Computed values

InGaAlP3 [P3m1] | PBE+D3 | E_f: -0.4 eV/atom
PtMoTe4 [No. 10] | rev-vdW-DF2 | N(E) within ~0.2 eV of E_F: 0.688 states/eV per atom
Mo3CrN4 [No. 187], -0.8% biaxial strain parallel to (0001) | PBEsol | a-axis length: 2.767 Å | cell parameter along the c axis: 11.12 Å | mass per unit volume: 8.914 g cm⁻³ | mean distance to the closest neighbouring atom: 2.090 Å | shortest N–neighbor distance in the first coordination shell: 2.026 Å | longest center-to-vertex distance in the N coordination polyhedron: 2.186 Å
CdZnO2 [No. 115], shear strain of +1.5% between the [110] and [001] directions | LDA | energy difference ΔE with respect to the unstrained lattice: 0.341 meV/atom | shearing stress: 0.541 GPa
L12 NbCo3 [No. 221] | PBE | cell volume per atom: 12 A^3/atom
MgHgSe2 [No. 156], uniaxial ε_[1-100] = -2.25%, ε_⊥ = 0 | SevenNet-l3i5 (machine-learned potential) | energy difference ΔE with respect to the unstrained lattice: 2.950 meV/atom | uniaxial stress σ (positive in tension): -1.455 GPa
B2 MnPd, +1% uniaxial deformation along [001] | PBEsol | cell volume per atom: 14 A^3/atom [experiment: unstrained MnPd (Pm-3m): volume 15.63 Å³/atom (diffraction)]
wurtzite aluminium antimonide | PBE | theoretical E_gap: 0.9 eV [experiment: AlSb (zincblende, F-43m): band gap 1.6 eV (0 K)]
indium(III) phosphide (InP), shear strain of +1.2% between the [110] and [001] directions | GFN1-xTB (tight binding) (remark: without LO-TO splitting) | highest Γ-point phonon frequency: 334 cm⁻¹ [experiment: unstrained InP (zinc blende (B3), F-43m): highest zone-centre phonon 306.9 cm⁻¹ (confocal micro-Raman)]
Ru2NbCN2 [No. 6], in the unit cell of Ta2NbCN2 | PBEsol | mean distance to the closest neighbouring atom: 1.973 Å | mean first-shell distance ⟨R⟩ for the Ru site: 2.144 Å
Hf3ZrN2 [No. 38] | MACE-MPA-0 (machine-learned potential) | E_f: -1.3 eV/atom
Ni [Im-3m] | PBE | mass per unit volume: 8.876 g cm⁻³ | mean distance to the closest neighbouring atom: 2.425 Å | a-axis length: 2.800 Å | mean bond length between the Ni site and its 8 nearest neighbours: 2.425 Å [experiment: Ni (bcc, Im-3m): a = 2.82 Å (film, for GaAs(001), epitaxial on GaAs(001), grown at 170 K); Ni (α): density 8.9 g/cm³ (293 K)]
elpasolite cesium sodium yttrium fluoride | RPBE | cell volume per atom: 21 A^3/atom
Sn2Si3 [R3m], on the lattice of Ge2Si3 | PBE | mean distance to the closest neighbouring atom: 2.367 Å | mean bond length between the Sn site and its 4 nearest neighbours: 2.536 Å
BaCoSO [Cmcm] | PBE | theoretical E_gap: 0.0 eV [experiment: band gap 1.3 eV (single crystal, 295 K, optical conductivity from reflectance)]
Cs4SnS4 [No. 215], +1.2% biaxial strain parallel to (001) | PBEsol | theoretical E_gap: 2.3 eV